Simulation summary

low-temperature tetragonal Pr2NiO4 by r2SCAN+U -> density ρ 7.17 g/cm3, ΔE vs. competing phases 10 meV atom⁻¹
Ge6 Sb1 [R-3m, rhombohedral] by r2SCAN meta-GGA -> density ρ 5.26 g/cm3, ΔE vs. competing phases 34 meV atom⁻¹, atomisation energy per atom 3.65 eV per atom
SrMn2Co2Al2Sn2 [P4mm] by r2SCAN meta-GGA -> energy gain of the most stable altermagnetic configuration over the lowest non-altermagnetic one -18.6 meV per magnetic atom
Hf1 N1 Sc2 [C2/m, monoclinic] by r2SCAN meta-GGA (remark: the magnetic order is undecided) -> magnetization M 0.15 μB per atom
MgS (magnesium sulfide) [P42/mnm, tetragonal] by r2SCAN meta-GGA -> density ρ 1.98 g/cm3, ΔE vs. competing phases 51 meV atom⁻¹, atomisation energy per atom 3.96 eV per atom [observed: MgS (Fm-3m): density 2.68 g/cm³ (pycnometry), cohesive energy 4.04 eV per atom (with the zero-point energy taken out)]
Hf2SiN4 [Imma] by r2SCAN meta-GGA -> E_form -1.54 eV per atom
O5 Pt1 S1 [P-1, triclinic] by r2SCAN+rVV10 -> volume per atom 11.0 Å^3/atom
MnO2 [I4/m] by r2SCAN+U -> density ρ 4.27 g/cm3, ΔE vs. competing phases 8 meV atom⁻¹ [observed: density 4230 kg/m³ (cryptomelane, α)]
Mg4CoFe10O20 [C2/c] by r2SCAN+U -> density ρ 4.67 g/cm3, ΔE vs. competing phases 3 meV atom⁻¹
F7 Ni1 Zr1 [P21, monoclinic] by r2SCAN+U+rVV10 -> volume per atom 12.0 Å^3/atom
Mn4 Pd1 Pt3 [I4/mmm, tetragonal] by r2SCAN meta-GGA -> magnetization M 0.00 μB per atom
YIn2N3 [P63/mcm] by r2SCAN meta-GGA -> density ρ 5.95 g/cm3, ΔE vs. competing phases 267 meV atom⁻¹, atomisation energy per atom 4.33 eV per atom